Crystal & Symmetry & Case & Method & Remark & Result & experiment \\
\hline
RhTe$_{2}$ & C2/m & - & r2SCAN+rVV10 & - & compression modulus 90 GPa & - \\
Ag2Ga2SeS3 & C2 & (20-1) surface & r²SCAN & - & γ$_{surf}$ 0.4 J/m² & - \\
Na$_{3}$LaMo$_{4}$O$_{12}$ & Im$\bar{3}$ & - & r²SCAN & - & largest atom-resolved magnetic moment 0.78 Bohr magnetons; magnetisation μ$_{0M}$ 0.00 T; modulus of the electron spin polarization P(E$_{F}$) 25 %; ferromagnetic stabilization energy relative to the lowest competing magnetic order 24 meV per magnetic atom & - \\
HoPd2Pb & Fm-3m & - & r²SCAN & - & modulus of rigidity (G) 26 GPa; modulus of elasticity in tension 73 GPa & - \\
KOH & Cmcm & - & r²SCAN & - & cell volume per atom 15 Å³/atom & KOH (P21/c): volume 14.04 Å³/atom (diffraction) \\
Ti2CuZnSi2 & Pmn21 & - & r²SCAN & - & D$_{calc}$ 5.54 g/cc; decomposition energy (negative if stable) 68 meV atom⁻¹; cohesive energy (E$_{coh}$) 4.51 eV per atom; DOS at the Fermi level 0.46 per eV per atom & - \\
Zr$_{2}$ZnGa$_{5}$ (112) & I$\bar{4}$m2 & - & r²SCAN & - & electron work function 4.2 eV & - \\
Sr$_{2}$LuCu$_{4}$O$_{8}$ & Cmmm & - & r²SCAN & - & magnetic moment 0.0 μB/atom & - \\
LiLaO2 & P21/c & - & r²SCAN & - & modulus of rigidity (G) 53 GPa; modulus of elasticity in tension 136 GPa & - \\
Na2Ca(O2)2 & Fddd & - & HSE06 & - & ΔH$_{f}$ -1.4 eV per atom & - \\
KCuHfTeSe$_{2}$ & Cmcm & - & r2SCAN+rVV10 & - & magnetic moment 0.0 μB/atom & - \\
Zr$_{2}$Re$_{3}$Os & R$\bar{3}$ & - & r²SCAN & - & modulus of rigidity (G) 63 GPa; modulus of elasticity in tension 176 GPa & - \\
Ba2InSb2F & P212121 & - & r2SCAN+rVV10 & - & modulus of rigidity (G) 19 GPa; modulus of elasticity in tension 49 GPa & - \\
BaBeO2 & Cmcm & (110) surface & r²SCAN & - & IP 3.8 eV & - \\
CuScTe$_{2}$ & P3m1 & neutral $\mathrm{V_{Cu}}$ & r2SCAN+rVV10 & - & vacancy-induced change in total magnetic moment 0.00 Bohr magnetons & - \\
V$_{3}$Ru$_{2}$Au$_{2}$ & I4/mmm & - & r²SCAN & - & compression modulus 181 GPa & - \\
ZrPdAgAu (010) & Pmn2$_{1}$ & - & r²SCAN & - & r2SCAN E$_{ads}$(H$_{2}$, molecular) -0.35 eV & - \\
NiAuSn$_{8}$ & C222 & - & r²SCAN & - & ΔH$_{f}$ 0.0 eV per atom & - \\
BaSr$_{3}$Te$_{2}$Se$_{2}$ & R$\bar{3}$m & - & r²SCAN & - & magnetic moment 0.0 μB/atom & - \\
ScHf5N3 & C2/m & (110) surface & r²SCAN & - & γ$_{surf}$ 2.3 J/m² & - \\
Tl$_{2}$HfO$_{3}$ & P2$_{1}$/m & - & r²SCAN & - & ΔH$_{f}$ -2.2 eV per atom & - \\
Li2Ca11Mg21Ge2O36 & P3m1 & - & PBE0 & - & ΔH$_{f}$ -2.7 eV per atom & - \\
AgCu$_{2}$PSe$_{4}$ (110) & I$\bar{4}$2m & - & r²SCAN & may be polar & γ$_{surf}$ 0.4 J/m² & - \\
A15 Nb3Pt & Pm-3n & (321) surface & r²SCAN & - & electron work function 3.9 eV & - \\
ordered Ge$_{0.075}$Si$_{0.925}$C & Cm & $\mathrm{B_{C}}$ & r2SCAN+rVV10, against HSE06's band edges & - & acceptor ionisation energy (E$_{A}$ − E$_{V}$) 0.87 eV; energy separation between the deepest defect level and the nearest band edge 0.87 eV; acceptor-related emission peak energy 1.85 eV; classical capture barrier 4.14 eV & - \\
Ni$_{2}$Pt$_{2}$H & R$\bar{3}$m & - & r²SCAN & - & D$_{calc}$ 15.50 g/cc; decomposition energy (negative if stable) 80 meV atom⁻¹; cohesive energy (E$_{coh}$) 4.63 eV per atom; DOS at the Fermi level 0.71 per eV per atom & - \\
Ra$_{5}$BiSc$_{2}$O$_{7}$ & P4/mmm & - & r²SCAN & - & ΔH$_{f}$ -2.8 eV per atom & - \\
CaVSiO4 & Pnma & - & r²SCAN & - & compression modulus 117 GPa & - \\
AlTa$_{3}$N$_{4}$ & P6$_{3}$/mmc & - & r²SCAN & - & cell volume per atom 10 Å³/atom & - \\
Ba$_{3}$Al$_{2}$P$_{4}$ & Pnma & - & r²SCAN & - & magnetic moment 0.0 μB/atom & - \\
FeAl$_{7}$(BAs$_{4}$O$_{16}$)(AsO$_{4}$)$_{5}$ & C2 & neutral $\mathrm{V_{O}}$, O-rich & r2SCAN+U & - & energy of formation 2.6 eV & - \\
Ba$_{2}$NiNbO$_{6}$ & P6$_{3}$mc & - & r2SCAN+U & - & compression modulus 140 GPa & - \\